DFT results

## Hg7S2Se3Te2 (space group R3m)
Stillinger-Weber (force field) results
B0: 51 GPa

## BaGa2Sb (space group P4mm)
AM05 results
theoretical bandgap energy: 0.00 eV

## FeAuF6 (space group R-3), +1.6% biaxial strain in the (10-10) plane
DFT-HSE06 results
length of lattice vector c: 14.13 angstrom
D_calc: 5.088 g/cc
average nearest-neighbour interatomic distance: 1.946 angstrom
shortest Fe nearest-neighbour distance: 1.923 angstrom
maximum distance from Fe to its first-shell neighbors: 1.927 angstrom
out-of-plane strain normal to (10-10): -0.593 %

## rhombohedral Sb (space group R-3m), -3% biaxial strain in the (10-10) plane
DFT-PBEsol results
volume per atom: 28.8 Å³/atom
observed: unstrained Sb (R-3m): volume = 30.14 Å³/atom (diffraction)

## Ga4Al2P5Sb (space group P3m1)
DFT-PBEsol results
remark: without LO-TO splitting
highest Γ-point phonon frequency: 435 cm⁻¹

## Al3PAs2 (space group P3m1)
SCAN results
electron effective mass m*: 0.32 m₀

## VB2 (space group R-3m)
BEEF-vdW results
theoretical bandgap energy: 0.00 eV
observed: VB2 (phase not stated): band gap = 0 eV (metallic, no gap)

## CsRbZn2P2 (space group P-3m1)
PET-OMat-S (machine-learned potential) results
remark: without LO-TO splitting
highest Γ-point phonon frequency: 293 cm⁻¹

## MgZn3Se4 (space group P3m1)
DFT-PBEsol results
static relative permittivity: 9.5

## SrAl2S4 (space group I422)
PET-OMat-S (machine-learned potential) results
lowest optical phonon frequency at Γ (imaginary shown as negative): 57.51 cm⁻¹

## Sn2AsI (space group R-3m)
DFT-HSE06 results
remark: doubtful: it includes the strain energy of another functional's geometry
formation energy per atom: -0.18 eV atom⁻¹

## TiZr2S3Se3 (space group P3m1)
B1WC results
theoretical bandgap energy: 1.01 eV

## SiSSe (space group Cc)
MS1 results
volume per atom: 25.2 Å³/atom

## Pb2Sn2SeSTe2 (space group Pm)
DFT-HSE06 results
D_calc: 6.952 g/cc
average nearest-neighbour interatomic distance: 2.952 angstrom
unit-cell parameter a: 7.596 angstrom
lattice parameter b: 4.389 angstrom
length of lattice vector c: 7.730 angstrom
conventional unit-cell parameter β: 109.3 °

## Sn3Si2Ge4C3 (space group Cm)
DFT-PBEsol results
formation energy per atom: 0.40 eV atom⁻¹

## Ti3Nb3C4N2 (space group P4mm)
DFT-r2SCAN results
volume per atom: 10.5 Å³/atom

## Nb3SnS8 (space group P-3m1)
r²SCAN+D3(BJ) results
volume per atom: 20.9 Å³/atom

## β-Bi2Ti4O11
AM05 results
theoretical bandgap energy: 2.13 eV
observed: Bi2Ti4O11 (monoclinic, C2/c): optical gap = 3.24 eV (powder, UV-Vis diffuse reflectance)

## MgCu2SiS3Se (space group Cm)
SevenNet-0 (machine-learned potential) results
B0: 69 GPa

## AlGa3Se6 (space group P1)
rSCAN results
remark: doubtful: it includes the strain energy of another functional's geometry
formation energy per atom: -0.78 eV atom⁻¹

## AlBN2 (space group Pmn2_1), +3% biaxial strain in the (100) plane, other dimensions held
DD-RSH-CAM results
theoretical lowest direct band-gap energy E_dir: 6.701 eV

## Cs3AuI2 (space group I4/mmm)
DFT-HSE06 results
theoretical bandgap energy: 3.42 eV

## LaTiPt2Ge2 (space group P-3m1)
DFT-PBEsol results
lowest optical phonon frequency at Γ (imaginary shown as negative): 52.32 cm⁻¹

## Y2WN4 (space group Fddd), on the lattice of La2WN4
DFT-PBEsol results
lowest optical phonon frequency at Γ (imaginary shown as negative): -51.37 cm⁻¹